[DFT (r2SCAN)] potassium bismuth tungsten oxide (KBiW2O8) (I-4): crystallographic density Dx = 7.229 g/cc, mean nearest-neighbor separation = 1.915 Å, cell parameter a = 5.391 Å, unit-cell parameter c = 11.76 Å, average K-site bond length (8 nearest neighbors) = 2.637 Å; vs experimental value: KBiW2O8 (C2/c): density = 7.51 g/cm³ (single crystal, calculated from the unit cell, X-ray density)
[DFT (r2SCAN)] delafossite InCuO2 (R-3m): crystallographic density Dx = 6.348 g/cc, mean nearest-neighbor separation = 1.924 Å, cell parameter a = 3.311 Å, unit-cell parameter c = 17.38 Å, average distance d_avg from In to the 6 nearest atoms = 2.187 Å; vs experimental value: a = 3.29, c = 17.39 Å (3-layer polytype, powder)